Calculated properties

PBEsol predicts that Zr3GeO8 (I-42m, tetragonal) has an average volume per atom of 11 A^3/atom. As measured, it has a volume of 10.91 Å³/atom (diffraction).
r2SCAN predicts that Bi2(SO4)3 (dibismuth trisulfate) (R-3, rhombohedral) has an average volume per atom of 17 A^3/atom.
r2SCAN gives Gd8Si8O27 (P1) (remark: the magnetic order is undecided) a total magnetic moment per atom of 0.0 μB/atom.
r2SCAN+rVV10 gives Ga2ZnGeAs4 (P-42c, tetragonal) a density ρ of 5.35 g/cc, an E_hull (compound itself excluded from the hull) of 11 meV atom⁻¹ and a cohesive energy per atom of 3.32 eV atom⁻¹.